{"formula": "VAu", "sg": "Pmma", "xc": "HSE06", "formation energy per atom [eV/atom]": 0.06}
{"formula": "monoclinic sodium lithium oxide NaLi5O6", "sg": "Cm, No. 8", "xc": "r²SCAN", "formation energy per atom [eV/atom]": -1.43}
{"formula": "cubic TiIrRhCd intermetallic", "sg": "F-43m, No. 216", "xc": "RPA@r2SCAN", "formation energy per atom [eV/atom]": -0.53}
{"formula": "monoclinic aluminum indium sulfide Al3InS6", "sg": "Cm, No. 8", "xc": "PET-OMat-S+D3(BJ) (machine-learned potential)", "formation energy per atom [eV/atom]": -0.98}
{"formula": "monoclinic potassium sodium thallium chloride KNaTl2Cl4", "sg": "P2/m, No. 10", "xc": "GGA-PBEsol", "formation energy per atom [eV/atom]": -1.43}
{"formula": "Cu2CdSnSeS3", "sg": "Cm", "xc": "HSE06", "formation energy per atom [eV/atom]": -0.53}
{"formula": "Ca2Pt3Au3Al4", "sg": "Cmmm", "xc": "r²SCAN", "formation energy per atom [eV/atom]": -0.83}
{"formula": "tetragonal In2SSe2", "sg": "I41md, No. 109", "xc": "LDA", "formation energy per atom [eV/atom]": -0.48}
{"formula": "tetragonal BaNNbO2", "sg": "P4mm, No. 99", "xc": "LDA", "formation energy per atom [eV/atom]": -2.62}
{"formula": "trigonal GeIn2STe2", "sg": "P3m1, No. 156", "xc": "r2SCAN+SOC", "formation energy per atom [eV/atom]": -0.27}
{"formula": "trigonal barium cadmium copper phosphide BaCdCu2P2", "sg": "P-3m1, No. 164", "xc": "r²SCAN", "formation energy per atom [eV/atom]": -0.49}
{"formula": "trigonal C4CrSiTi2", "sg": "P3m1, No. 156", "xc": "LDA", "remark": "doubtful: it includes the strain energy of another functional's geometry", "formation energy per atom [eV/atom]": 0.08}
{"formula": "tetragonal copper cobalt tin sulfide Cu2CoSnS4", "sg": "I-42m, No. 121", "xc": "LDA", "remark": "not the ground state; doubtful: it includes the strain energy of another functional's geometry", "formation energy per atom [eV/atom]": -0.34}
{"formula": "Cs2MgI2Cl2", "sg": "I4/mmm", "xc": "PBEsol+D3(BJ)", "formation energy per atom [eV/atom]": -2.14}
{"formula": "rhombohedral BrCuO2Sr2", "sg": "R-3m, No. 166", "xc": "GGA-PBEsol", "formation energy per atom [eV/atom]": -2.15}
{"formula": "tetragonal calcium rhodium copper nitride Ca2RhCuN", "sg": "P4/mmm, No. 123", "xc": "SG4", "formation energy per atom [eV/atom]": -0.39}
{"formula": "triclinic BaLaNbO6Zn", "sg": "P1, No. 1", "xc": "LDA", "remark": "doubtful: it includes the strain energy of another functional's geometry", "formation energy per atom [eV/atom]": -3.07}
{"formula": "MoCo2", "sg": "Cmcm", "xc": "GGA-PBEsol", "formation energy per atom [eV/atom]": -0.02}
{"formula": "rhombohedral CdCl6NaRbSn", "sg": "R3, No. 146", "xc": "r2SCAN+rVV10", "formation energy per atom [eV/atom]": -1.65}
{"formula": "trigonal Hf2S3Se3Zr", "sg": "P3m1, No. 156", "xc": "r2SCAN+D3(BJ)", "formation energy per atom [eV/atom]": -1.72}
{"formula": "monoclinic rubidium telluride Rb2Te5", "sg": "C2/m, No. 12", "xc": "r2SCAN+SOC", "remark": "doubtful: it includes the strain energy of another functional's geometry", "formation energy per atom [eV/atom]": -0.65}
{"formula": "orthorhombic YPdZn2Al intermetallic", "sg": "Imm2, No. 44", "xc": "HSE06", "formation energy per atom [eV/atom]": -0.61}
{"formula": "orthorhombic Mg4SSe2Te", "sg": "Pmm2, No. 25", "xc": "r²SCAN", "formation energy per atom [eV/atom]": -1.39}
{"formula": "V2Ru3Cu", "sg": "P4/mmm", "xc": "r²SCAN", "formation energy per atom [eV/atom]": -0.23}
{"formula": "orthorhombic ScLa2Al2 intermetallic", "sg": "Cmmm, No. 65", "xc": "vdW-DF-C09", "formation energy per atom [eV/atom]": -0.21}
{"formula": "hexagonal zinc oxide ZnO", "sg": "P63/m, No. 176", "expt.": "ZnO (P63mc): formation enthalpy -348.28 kJ/mol (298.15 K)", "xc": "HSE06", "remark": "doubtful: it includes the strain energy of another functional's geometry", "formation energy per atom [eV/atom]": -1.47}
{"formula": "Hf2Rh", "sg": "P-3m1", "expt.": "Hf2Rh (Fd-3m): formation enthalpy -201 kJ/mol, or -0.693 eV per atom (give or take 0.016)", "xc": "HSE06", "formation energy per atom [eV/atom]": -0.43}
{"formula": "hexagonal Zr3Ga intermetallic", "sg": "P63/mmc, No. 194", "xc": "GGA-PBEsol", "formation energy per atom [eV/atom]": -0.35}
{"formula": "monoclinic CdPSeTe2", "sg": "C2/m, No. 12", "xc": "PET-OMat-S+D3(BJ) (machine-learned potential)", "formation energy per atom [eV/atom]": -0.12}
{"formula": "monoclinic sodium lithium strontium bromide NaLiSrBr4", "sg": "Cm, No. 8", "xc": "GGA-PBEsol", "formation energy per atom [eV/atom]": -1.89}
{"formula": "A15 Nb3Te", "xc": "LDA", "formation energy per atom [eV/atom]": -0.22}
{"formula": "In5GaAs2Bi4", "sg": "C2", "xc": "rVV10", "remark": "doubtful: it includes the strain energy of another functional's geometry", "formation energy per atom [eV/atom]": 0.00}